DFT results

Compound, Space group, Case, Theory, Calculated E_gap [eV], experiment
Al2Ni3PdHf2(11-20) surface, P3m1, t_film = 8.2 Å, HSE06, 0.00, -
IrNaRb2Cl6(11-20) surface, P-3m1, t_film = 14.0 Å, HSE06, 3.41, -
Sc2GeTe4(001) surface, P-1, t_film = 19.2 Å, r²SCAN+SOC, 0.35, -
Sc3Ag2Ga4, C2/m, "(001) surface, 21.8 Å film", r²SCAN+rVV10, 0.00, -
Pb6S2SeTe3(010) surface, C2/m, t_film = 6.6 Å, HSE06, 0.23, -
KGdS2, R-3m, "(11-20) surface, 6.1 Å film", HSE06, 2.50, "KGdS2 (R-3m): optical gap = 3.76 eV (at room temperature, from photoluminescence excitation spectra, on an Eu-doped single crystal)"
Au2PtY(100) surface, I4/mmm, t_film = 4.1 Å, SOGGA, 0.00, -
RbZnP, P63/mmc, "(11-20) surface, 8.1 Å film", r²SCAN+D4, 1.71, -